First-principles data

Crystal; Symmetry; System; Functional; Remark; Result; experimental value
Li5Nb5W3O24; P1; -; r²SCAN; -; "electronic permittivity 5.08; lowest optical vibration at Γ 75 cm⁻¹; highest vibration at Γ, with the longitudinal shift 969 cm⁻¹; mean frequency of the polar vibrations 171 cm⁻¹"; -
LiThGeH; P-6m2; -; r²SCAN; -; volume 16 Å³/atom; -
ZrOsTe; F-43m; -; r²SCAN; -; "electronic permittivity 17.12; lowest optical vibration at Γ 160 cm⁻¹; top vibration frequency 232 cm⁻¹"; -
CaTh2Cu2P4; R-3m; -; r²SCAN; -; net moment 0.0 μB/atom; -
Tl6Si2O7; R-3; -; r²SCAN; -; volume 23 Å³/atom; -
Ca2LuAsO6; R-3; -; r²SCAN; without LO-TO splitting; top optical phonon 780 cm-1; -
Li2Sn2Te3; R-3m; -; r²SCAN; -; energy of formation -0.6 eV/atom; -
Cs2Au3Zn3; P3m1; -; r2SCAN+rVV10; -; "spin polarisation of the current, negative for the minority spin 0.0 %; root-mean-square Fermi velocity 8.05 10⁵ m/s; lowest plasma frequency of any direction 1.25 eV; resistivity times mean free path 25.7 10⁻¹⁶ Ω m²; resistivity times mean free path, along the best axis 18.1 10⁻¹⁶ Ω m²; resistivity times mean free path, along the worst axis 148.0 10⁻¹⁶ Ω m²"; -
Cs3Ag2Pb2Cl9; Cmce; -; r²SCAN; -; "density 4.22 g/cm³; cohesive energy 3.11 eV/atom"; -
La2Yb; P-3m1; -; r²SCAN; -; volume 37 Å³/atom; -
YGaTe2; R-3m; -; r2SCAN+rVV10; -; "density 5.60 g/cm³; energy above competing phases 92 meV/atom; cohesive energy 4.16 eV/atom"; -
YScSe2; P63/mmc; -; r2SCAN, for the best-conducting or the mean polarisation; -; energy of the lowest plasmon for the best-conducting or the mean polarisation 17.78 eV; -
SnP; P-3; -; r²SCAN; -; net moment 0.0 μB/atom; -
Be(CN)2; P42nm; -; HSE; -; computed band gap 7.5 eV; -
Pb2WO5; Cc; -; r²SCAN; -; net moment 0.0 μB/atom; -
NaLi3I4; Pmn21; -; r²SCAN; -; "density 3.22 g/cm³; energy above competing phases 22 meV/atom; cohesive energy 2.75 eV/atom"; -
ThGa; Cmcm; -; r²SCAN; -; volume 26 Å³/atom; ThGa (Pnma): volume = 25.58 Å³/atom (diffraction)
SnIBr; Imma; -; r2SCAN+rVV10; -; "density-of-states mass of the electrons 1.83 mₑ; electron mass in the lightest direction 0.07 mₑ; electron mass in the heaviest direction 6.03 mₑ; electrons' distance to the next band at their edge 0.20 eV; density-of-states mass of the holes 0.88 mₑ; hole mass in the lightest direction 0.10 mₑ"; -
PtSiS; Pca21; -; r²SCAN; -; "density 8.65 g/cm³; energy above competing phases -66 meV/atom; cohesive energy 5.26 eV/atom"; -
Pd2AgHg; I4/mmm; -; isotropic Eliashberg theory in PBEsol; -; superconducting temperature by isotropic Eliashberg theory 0.0 K; -
ThHg2; P6/mmm; -; GGA-PBEsol; -; energy of formation -0.4 eV/atom; -
HgHfB2O6; R-3; temperature: 300; Boltzmann equation in PET-MAD (on a structure that the potential relaxed and DFT didn't); -; free path beyond which half of the heat is carried at 300 K by the Boltzmann equation in a learned potential 13.7 nm; -
RuSe2 (ruthenium diselenide); Pnnm; -; r2SCAN+rVV10; -; computed least direct gap 1.33 eV; -
CsCl-type RbI; Pm-3m; -; r2SCAN+rVV10; -; net moment 0.0 μB/atom; -
Zr2NBr2; P-3m1; -; r²SCAN; -; "share of sunlight that a flat surface absorbs 55 %; plasmonic quality −ε1/ε2 at 633 nm 0.00; reflectance at 633 nm 42 %; transmittance of daylight through a film 10 nm thick 59 %"; -
BeF2 (beryllium difluoride); P1; -; r2SCAN+rVV10; -; computed band gap 9.1 eV; -
RbCdAs; P4/nmm; -; r2SCAN+rVV10; -; volume 29 Å³/atom; -
Ba2BiSbAs; Imm2; -; r2SCAN+rVV10; -; volume 34 Å³/atom; -
KNaAl2Te4; I422; -; r2SCAN, of the electrons alone, at long wavelengths; -; "birefringence 0.289; refractive index 2.473"; -
NaTlBi2; I4/mmm; -; r2SCAN+rVV10; -; "density 9.08 g/cm³; cohesive energy 2.33 eV/atom; states at Fermi level 0.365 per eV per atom"; -
KClF2; P4/mmm; -; HSE; -; energy of formation -1.6 eV/atom; -
Cu3TaTeSe3; R3m; -; r²SCAN; -; "density-of-states mass of the electrons 2.627 mₑ; electron mass in the lightest direction 1.053 mₑ; electron mass in the heaviest direction 1.091 mₑ; electrons' distance to the next band at their edge 0.60 eV; density-of-states mass of the holes 1.06 mₑ; hole mass in the lightest direction 0.609 mₑ"; -